Calculations on Pb4S2SeTe (space group Pm) with rev-vdW-DF2 yield a V/N of 29.8 Å³ per atom.
Calculations on ordered CdSe0.5Te0.5 (space group R3m) (-3% biaxial strain in the (0001) plane) with PET-OMat-S (machine-learned potential) yield a V/N of 31.9 Å³ per atom.
Experiment gives ScN (Fm-3m) a volume of 10.94 Å³/atom (diffraction). Calculations on rock-salt ScN (space group Fm-3m) with rSCAN yield a V/N of 11.3 Å³ per atom.
When ZnSe (P63mc) is measured, the volume is 22.39 Å³/atom (diffraction). With revPBE+D3(BJ), we obtain for wurtzite ZnSe (space group P6_3mc) a V/N of 22.3 Å³ per atom.
Calculations on In3Al3As2Sb4 (space group Cm) with DFT-PBE yield a V/N of 30.9 Å³ per atom.
With MACE-MPA-0 (machine-learned potential), we obtain for CoCuAl (space group F-43m) a V/N of 14.2 Å³ per atom.
Calculations on Sr2ZrRuO6 (space group P4/mbm) (+2% uniaxial strain along [110]) with MACE-MPA-0 (machine-learned potential) yield a V/N of 13.6 Å³ per atom.
Calculations on ordered Si1.5Ge0.5C (space group I-4m2) (+0.8% uniaxial strain along [110]) with DFT-PBEsol yield a V/N of 13.2 Å³ per atom.
In experiments on Mo3TlTe3 (P63/m), the volume is 25.20 Å³/atom (diffraction). With LAK, we obtain for Mo3TlTe3 (space group P6_3/m) a V/N of 28.8 Å³ per atom.
With DFT-PBEsol, we obtain for TiPtSi (space group F-43m) a V/N of 16.7 Å³ per atom.
Calculations on Mg10GeBi (space group C2) with DFT-PBEsol yield a V/N of 22.5 Å³ per atom.
Calculations on ordered Sn0.25Ge0.625Si0.125 (space group R3m) (-3% biaxial strain in the (0001) plane) with MACE-MPA-0 (machine-learned potential) yield a V/N of 24.7 Å³ per atom.